Within r2SCAN, alpha-Pt<sub>2</sub>Si is found to have an average volume per atom of 15.4 A^3/atom. Experiment gives it a volume of 15.49 Å³/atom (diffraction).
Pb3GeTe12 (I4/mmm) was studied in r2SCAN, where its average volume per atom equals 32.7 A^3/atom.
Cu9CoSb2 (P-3m1) was studied in PBEsol, where its average volume per atom equals 13.2 A^3/atom.
Rh<sub>2</sub>Sb (rhodium antimonide) (Pnma, No. 62) was studied in PET-OMat-S (machine-learned potential), where its average volume per atom equals 16.4 A^3/atom. When it is measured, the volume is 15.89 Å³/atom (diffraction).
Within PBEsol, intermetallic Ba<sub>2</sub>Mg<sub>2</sub>ScBi<sub>4</sub> (C2/m, No. 12) is found to have an average volume per atom of 31.6 A^3/atom.
SrPdIn4 (Cmcm) was studied in SOGGA11, where its average volume per atom equals 26.4 A^3/atom.
Within rVV10, MnNi<sub>2</sub>S<sub>6</sub> (manganese nickel sulfide) (C2/m, No. 12) is found to have an average volume per atom of 17.8 A^3/atom.
Within r2SCAN, Ag<sub>3</sub>BiSe<sub>4</sub> (silver bismuth selenide) (P-43m, No. 215) is found to have an average volume per atom of 28.3 A^3/atom.
intermetallic ScZn<sub>4</sub>Ga<sub>2</sub> (P2/m, No. 10) was studied in PET-OMat-S (machine-learned potential), where its average volume per atom equals 16.7 A^3/atom.
HfTiSnS6 (P1) was studied in rev-vdW-DF2, where its average volume per atom equals 21.8 A^3/atom.
NbPt2 (Immm) was studied in PET-MAD-S 1.6 (machine-learned potential), where its average volume per atom equals 15.9 A^3/atom. In experiments on it, the volume is 15.60 Å³/atom (diffraction).
Within HSE06, ordered Sn<sub>0.25</sub>Si<sub>0.75</sub> (Imm2, No. 44) is found to have an average volume per atom of 23.3 A^3/atom.
intermetallic SrCa<sub>2</sub>Zn<sub>9</sub> (R-3m, No. 166) was studied in PET-OMat-S (machine-learned potential), where its average volume per atom equals 19.8 A^3/atom.
Within HSE06, K<sub>2</sub>Li<sub>3</sub>AgV<sub>2</sub>O<sub>8</sub> (P-4, No. 81) is found to have an average volume per atom of 13.4 A^3/atom.
intermetallic VPd<sub>5</sub> (Cmmm, No. 65) was studied in PBEsol, where its average volume per atom equals 14.2 A^3/atom.
TaVMo<sub>2</sub>O<sub>11</sub> (tantalum vanadium molybdenum oxide) (R3m, No. 160) was studied in rev-vdW-DF2, where its average volume per atom equals 14.9 A^3/atom.
ordered Sc<sub>1.5</sub>In<sub>0.5</sub>ZnN (Amm2, No. 38) was studied in PET-MAD-S 1.6 (machine-learned potential), where its average volume per atom equals 16.0 A^3/atom.
BaAuO<sub>2</sub> (barium gold oxide) (P6<sub>3</sub>/mmc, No. 194) was studied in MACE-MPA-0 (machine-learned potential), where its average volume per atom equals 23.9 A^3/atom.
Within WC, Na2Cd2AsP (P-4m2) is found to have an average volume per atom of 22.3 A^3/atom.
HfNb<sub>2</sub>C<sub>3</sub> (hafnium niobium carbide) (P-3m1, No. 164) was studied in MACE-MPA-0 (machine-learned potential), where its average volume per atom equals 11.7 A^3/atom.
Within HSE06, AgBC<sub>4</sub>P<sub>3</sub>N (R3m, No. 160) is found to have an average volume per atom of 25.2 A^3/atom.
Within HSE06, intermetallic CoPtCu<sub>12</sub> (R-3, No. 148) (remark: not the ground state) is found to have an average volume per atom of 12.3 A^3/atom.
Within HSE06, Ca<sub>2</sub>NCl (P6<sub>3</sub>/mmc, No. 194) is found to have an average volume per atom of 19.1 A^3/atom.
Within r2SCAN, intermetallic V<sub>3</sub>Rh<sub>5</sub> (Amm2, No. 38) is found to have an average volume per atom of 13.5 A^3/atom.
Within HSE06, Cs4Na4Tl4BiSb3 (R3m) is found to have an average volume per atom of 40.8 A^3/atom.
CoPdHf<sub>3</sub>Si<sub>4</sub> (cobalt palladium hafnium silicide) (Cm, No. 8) was studied in r2SCAN, where its average volume per atom equals 15.5 A^3/atom.
Within r2SCAN, BaYNO (Pca2<sub>1</sub>, No. 29) is found to have an average volume per atom of 21.0 A^3/atom.
Within HSE06, RaPtBr<sub>5</sub>Cl (Cm, No. 8) is found to have an average volume per atom of 33.2 A^3/atom.
Within MACE-MPA-0 (machine-learned potential), intermetallic ZrRuIr<sub>2</sub> (P4/mmm, No. 123) is found to have an average volume per atom of 15.8 A^3/atom.
Within mBEEF, ordered HfTe<sub>0.25</sub>Se<sub>0.75</sub> (C2, No. 5) is found to have an average volume per atom of 19.8 A^3/atom.
Within SevenNet-0 (machine-learned potential), Zr3Ni4As2Sb2 (I-42m) is found to have an average volume per atom of 19.3 A^3/atom.
Within SOGGA, intermetallic CuAg<sub>3</sub>Al<sub>3</sub> (R3, No. 146) is found to have an average volume per atom of 15.1 A^3/atom.